With HSE06, we obtain for Heusler ScCu2Ga (110) (4.3 Å thick) a density of states within about 0.2 eV of the Fermi level of 0.319 states/eV per atom. With r²SCAN+SOC, we obtain for Sb substituting for Ta in Ta2N (P-31m) (1 in 18) (remark: doubtful: it includes the strain energy of another functional's geometry) a substitution energy of 4.49 eV. With r²SCAN+SOC, we obtain for the point defect Sn_Nb (site 1 of 4) in orthorhombic Ir1 Nb6 W1 (#38) (1 in every 24 substituted) a density of states within about 0.4 eV of the Fermi level of 0.634 states/eV per atom. With r2SCAN, we obtain for cubic Hf12 Ir3 Pt1 (#202) a density of 15.83 g/cm³, a mean distance to the nearest neighbour of 2.752 Å, a lattice constant a of 10.69 Å, a mean distance from Pt to its 12 nearest neighbours of 3.005 Å and a mean distance from Ir to its 12 nearest neighbours of 2.983 Å. Calculations on the point defect In_Si in tetragonal Cu1 Si1 Y1 (#129) (1 in every 8 substituted) with r²SCAN+rVV10+SOC yield a substitution energy of 0.98 eV. Calculations on α-polonium (110) (11.7 Å thick) with r2SCAN yield a work function of 4.55 eV. Calculations on Ag6GeSO8 (I41/amd) with PBEsol yield a volume of 13.6 Å³ per atom. Experimentally, it has a volume of 14.42 Å³/atom (diffraction). Calculations on the point defect Ga_Ca^{0} (14-fold site) in orthorhombic Ca5 Ga2 Mg1 (#69) (pure-element reservoirs, 32-atom supercell) with MS-B86bl (remark: doubtful: it includes the strain energy of another functional's geometry) yield a formation energy of -0.03 eV. Calculations on rhombohedral Ga1 O2 Pd1 (10-10) (#166) (8.4 Å thick) with r2SCAN yield a work function of 5.72 eV. Calculations on a neutral Zn-on-Pt antisite (4-fold site) in Ba2Pt3PdZn4 (P-4m2) (30-atom cell) with HSE12s yield a density of states within about 0.4 eV of the Fermi level of 0.300 states/eV per atom. With r2SCAN, we obtain for the point defect Co_Ni^{0} (14-fold site) in trigonal Co5 Ge4 Ni2 (#156) (33-site supercell) a mean outward shift of the defect site's first shell of neighbours of -0.002 Å and a largest shift of a host atom of 0.047 Å. With r2SCAN, we obtain for monoclinic Co1 Ga1 Zr2 (010) (#11) (11.3 Å thick) a mean distance to the nearest neighbour of 2.494 Å, a distance between the film's outermost nuclei of 9.877 Å and a shortest distance between two atoms of 2.417 Å. With HSE06, we obtain for BeZnTe2 (Cm) a calculated band gap of 2.75 eV. With r2SCAN, we obtain for tetragonal Ba1 Ge3 Mg4 (#123) a lattice constant a of 4.632 Å and a lattice constant c of 8.733 Å. Experiment gives Ba1 Ge3 Mg4 (P4/mmm) a = 4.633 Å. Calculations on the point defect Bi_Ca^{0} (site 2 of 2) in tetragonal Au1 Bi5 Ca8 (#82) (pure-element reservoirs, 28-atom supercell) with SCAN+rVV10 (remark: doubtful: it includes the strain energy of another functional's geometry) yield a formation energy of 2.13 eV. Calculations on orthorhombic Ca2 N3 P1 (001) (#64) (5.6 Å thick) with r²SCAN+D3(BJ) yield an ionization energy of 4.20 eV. Calculations on the point defect Ni_Ir (site 1 of 2) in orthorhombic B4 Ir4 Rh1 Y2 (#69) (1 in every 12 substituted) with SevenNet-0 (machine-learned potential) yield a substitution energy of 0.23 eV. Calculations on tetragonal Al1 Au2 Ti1 (#123) with r2SCAN yield a density of states within about 0.2 eV of the Fermi level of 0.462 states/eV per atom, a mean Fermi velocity of 6.124 10⁵ m/s, a spin polarisation near the Fermi level of 20.41 % and a largest spin moment on one atom of 0.852 μB. With SOGGA, we obtain for the (110) surface of FeCoNi4 (Pmm2) (6.0 Å film) a density of states within about 0.2 eV of the Fermi level of 1.270 states/eV per atom and a largest spin moment on one atom of 2.881 μB. Calculations on rhombohedral K1 S2 Tm1 (#166) with PBEsol+SOC yield a calculated band gap of 0.00 eV. Calculations on monoclinic Ag2 Ge1 Hg1 S1 Se3 (010) (#8) (8.3 Å thick) with HSE06 yield an ionization energy of 6.45 eV. With PBEsol, we obtain for the point defect V_Ge^{0} in tetragonal Ge1 Rh1 Si2 Sr1 (#107) (25-site supercell) a density of states within about 0.4 eV of the Fermi level of 0.416 states/eV per atom. With PBEsol, we obtain for triclinic In5 Sb3 Sn1 Te1 (#1) a calculated gap between filled and empty levels of 0.000 eV. With CHGNet 0.3.0 (machine-learned potential), we obtain for triclinic Al5 B20 C2 N23 (#1) (widely separated impurity pair) an interaction energy of the pair (negative for attraction) of -0.146 eV.